DFT results

Q: What does r²SCAN give for Ti₁₀C₉Sb₂ (space group R3̄m, no. 166)?
A: The mean atomic volume is 12 Å³/atom.

Task: estimate the r²SCAN result for Ga₄Pt₁₇Mg₃ (space group P422, no. 89).
Answer: mean atomic volume 15 Å³/atom

Task: estimate the r²SCAN result for MoBiSrLiO₆ (space group R3, no. 146).
Answer: mean atomic volume 13 Å³/atom

Q: What does r²SCAN give for Sn₃Ca₂GeP₄ (space group C2/m, no. 12)?
A: The mean atomic volume is 24 Å³/atom.

Q: What does HSE06 give for V₂In₂O₇ (space group Fd3̄m, no. 227)?
A: The mean atomic volume is 11 Å³/atom.

Q: What does r2SCAN+rVV10 give for Hg2SnSe4 (space group I-4)?
A: The mean atomic volume is 28 Å³/atom.
When it is measured, the volume is 27.55 Å³/atom (diffraction).

Q: What does r²SCAN give for Sr₇Ru₁₂O₄₀ (space group P1̄, no. 2)?
A: The mean atomic volume is 14 Å³/atom.

Task: estimate the r2SCAN+rVV10 result for TaV3Se8 (space group P-6m2).
Answer: mean atomic volume 21 Å³/atom